Calculated properties

Formula, Space group, Case, Functional, Remark, Calculated Eg^dir [eV], measured
In2GaP3, "P3m1, #156", constrained to the In2GaAs3 lattice, hybrid DFT (HSE06), -, 0.822, -
cubic BAs, F-43m, +1.12% shear strain between [001] and [110], PBE0@PBE, -, 4.588, "unstrained BAs (zinc blende, F-43m): smallest direct gap 4.12 eV (300 K, spectroscopic ellipsometry)"
ordered Hg0.5Zn0.5S, "P3m1, #156", "(11-20) biaxial strain, ε = +2%", HSE06@PBE, -, 1.262, -
Ca4As2Se, "P-6m2, #187", -, optB88-vdW, doubtful: the gap is so narrow that the bands may be crossed or inverted, 0.264, -
Cd3S2Se, "C2, #5", -, HSE06@PBE, -, 1.329, -
Cd4SSe2Te, Pm, -, PBE+rVV10L, -, 0.405, -
ordered PbZr0.5Ti0.5O3, "R3m, #160", +1% biaxial (0001) strain at constant perpendicular cell length, DFT (r2SCAN), -, 3.163, -
LiI, I4/mmm, -, HSE06@PBE, -, 5.196, LiI (Fm-3m): band gap 5.9 eV
HfSiO4, F-43m, -, HSE06@PBE, -, 6.377, -
TiWO5, "I4mm, #107", under 6 GPa, PW91, -, 0.860, -
CdInS2Br, "C2/m, #12", -, DFT (r2SCAN), -, 1.888, -
rubidium fluoride (RbF), "P63/mmc, #194", -, B3LYP, -, 6.904, "RbF (NaCl structure, Fm-3m): band gap 10.35 eV"
ZrSnS2Se2, "P3m1, #156", "under uniaxial strain of +2% in the [1-100] direction, other dimensions fixed", HSE06@PBE, -, 2.041, -
B4C3, "R-3m, #166", -, DFT (PBE), -, 2.357, -
AgCuO, "Cmme, #67", uniaxial strain ∥ [001]: +3.6%, DFT (PBE), -, 0.272, -
scheelite-type strontium tungsten oxide, -, under 6 GPa, hybrid DFT (HSE06), -, 5.842, -